Calculated properties

Q: What does r2SCAN give for Hg2Cd4Se5Te (P3m1)?
A: The volume per atom is 30.2 Å³/atom.

Task: estimate the PBE+U result for Ba3FeNiO6 (R-3c).
Answer: maximum spin magnetic moment on a single atom 4.230 μB

Task: estimate the PBE+U result for CoGeVO4 (Pnma).
Answer: formation enthalpy -1.92 eV/atom

Task: estimate the PBEsol result for Zn3SeTe2 (P-3m1).
Answer: formation enthalpy -0.23 eV/atom

Q: What does Stillinger-Weber (force field) give for CdHgZnTe3 (Imm2) (remark: without LO-TO splitting)?
A: The highest phonon wavenumber at q = 0 (without LO–TO splitting) is 258 cm-1.

Q: What does HSE06@PBE give for 8H-ZnS (-1.5% uniaxial strain along [0001])?
A: The calculated E_g is 3.17 eV.
In the lab, unstrained ZnS (8H, P63mc) shows a band gap of 3.83 eV.

Task: estimate the LAK result for SrTiO3 (Imma).
Answer: calculated E_g 2.55 eV
Experiment gives SrTiO3 (perovskite) a band gap of 3.2 eV (n-type anode, band-gap light photon energy).

Task: estimate the r2SCAN result for Sn3C2Ge (I-4m2) (+1% uniaxial strain along [110]).
Answer: calculated E_g 0.00 eV

Q: What does PBEsol give for In3BP4 (P-43m) (at 1.5 GPa) (remark: doubtful)?
A: The hole conductivity effective mass (directional harmonic mean) is 0.461 mₑ.

Q: What does PET-OMat-S (machine-learned potential) give for CuPt-ordered AlGaAs2 (R3m)?
A: The energy difference ΔE with respect to the P-4m2 ordered configuration is -0.586 meV per atom.

Task: estimate the LDA result for TaVO5 (P2/m).
Answer: hole conductivity effective mass (directional harmonic mean) 1.952 mₑ

Q: What does PBE+D3(BJ) give for TiMoS2Se2 (P3m1) (-1% uniaxial strain along [1-100])?
A: The strain energy per atom is 0.924 meV per atom and the uniaxial stress (tension positive) is -1.470 GPa.

Task: estimate the GFN1-xTB (tight binding) result for diamond-cubic Ge (Fd-3m).
Answer: theoretical Vickers hardness (H_v, empirical model) 5.097 GPa, longitudinal sound speed in the polycrystalline material 4.810 km/s, speed of sound (shear waves, polycrystal) 2.612 km/s and Debye temperature Θ_D from the average sound velocity 299.2 K
When it is measured, the Knoop hardness is 800 kgf/mm² (diamond, 298 K), the longitudinal speed of sound is 5.41 km/s, the transverse speed of sound is 3.207 km/s (cubic, 0 K) and the Debye temperature is 370 K (diamond structure, approximate value).

Task: estimate the PBEsol result for cubic antiperovskite Ca3PbO (at 1 GPa).
Answer: volume per atom 21.8 Å³/atom
Measurements on Ca3PbO (Pm-3m) at ambient pressure find a volume of 22.77 Å³/atom (diffraction).

Task: estimate the SevenNet-l3i5 (machine-learned potential) result for Co5Cu3 (P-6m2) (+2.4% biaxial strain in the (0001) plane, other dimensions held).
Answer: strain energy per atom 16.52 meV per atom and mean in-plane stress σ_∥ (positive = tensile) 9.522 GPa

Task: estimate the PBE result for PdNi2ZnSb4 (P2/m) (-1.5% biaxial strain in the (100) plane).
Answer: calculated E_g 0.00 eV

Q: What does PBE give for a free-standing 2D crystal of Sb4Se5S?
A: The electron affinity χ is 4.72 eV.

Q: What does rev-vdW-DF2 give for a free-standing 2D crystal of Sn2SeTe (on the lattice of Ge2SeTe)?
A: The nearest-neighbor distance averaged over all atoms is 2.880 Å, the distance between the outermost atomic planes is 9.236 Å and the avg. 1NN shell distance (Sn site) is 2.921 Å.

Q: What does PET-MAD-S 1.6 (machine-learned potential) give for PbSi5C6 (P3m1)?
A: The bulk modulus B_0 is 186 GPa.

Task: estimate the GW (G0W0 from LDA) result for NaAu3Se2 (P-3m1).
Answer: calculated E_g 1.17 eV

Task: estimate the HSEsol result for K2TiF6 (P-3m1) (+4.5% shear strain between [11-20] and [1-100]).
Answer: calculated E_g 7.09 eV

Task: estimate the SCAN result for rock-salt GaN (Fm-3m) (at 10 GPa).
Answer: calculated smallest valence-to-conduction band gap at the same k-point 3.735 eV
As measured, GaN (2H, P63mc) at ambient pressure has a band gap of 3.4 eV.

Q: What does rSCAN give for fluorite-type SiO2 (Fm-3m) (remark: doubtful: it includes the strain energy of another functional's geometry)?
A: The ΔE relative to C2221 is 1283 meV per atom.

Task: estimate the r2SCAN result for CaIrO3 (Cmcm) (at 12 GPa).
Answer: calculated E_g 0.00 eV
As measured, CaIrO3 (post-perovskite, Cmcm) at ambient pressure has a band gap of 0.34 eV (resistivity).

Q: What does PBEsol give for ScGa2AlO6 (R3)?
A: The lattice parameter a is 5.042 Å, the lattice parameter c is 13.41 Å, the ρ_calc is 5.187 g/cm³, the nearest-neighbor distance averaged over all atoms is 1.924 Å, the shortest Sc nearest-neighbour distance is 2.026 Å and the longest center-to-vertex distance in the Sc coordination polyhedron is 2.186 Å.

Task: estimate the r2SCAN result for SnSiGe2 (Cm) (-1% biaxial strain in the (001) plane).
Answer: longest center-to-vertex distance in the Si coordination polyhedron 2.440 Å and lattice strain Δd/d_0 of the (001) planes 0.606 %

Task: estimate the PBE result for AuIn (Cmmm) (at 6 GPa).
Answer: lattice parameter a 5.227 Å, b 5.229 Å, lattice parameter c 2.910 Å, ρ_calc 13.02 g/cm³, nearest-neighbor distance averaged over all atoms 2.910 Å and shortest Au nearest-neighbour distance 2.910 Å

Q: What does PBEsol give for a free-standing 2D crystal of MgNiClBr3?
A: The magnetic moment is 0.33 μB/atom.

Task: estimate the HSE06@PBE result for MgGeSSe (R3m).
Answer: calculated smallest valence-to-conduction band gap at the same k-point 1.716 eV

Task: estimate the PBEsol result for KInSn (F-43m).
Answer: bulk modulus B_0 26 GPa

Q: What does rev-vdW-DF2 give for Ta3Nb3CN5 (P4mm)?
A: The density of states within about 0.4 eV of the Fermi energy is 0.414 states/eV per atom.

Task: estimate the PBEsol result for Mg2Sb (Fm-3m) (on the lattice of Mg2Pb).
Answer: nearest-neighbor distance averaged over all atoms 2.956 Å and mean distance between the antimony site and the 8 closest atoms 2.956 Å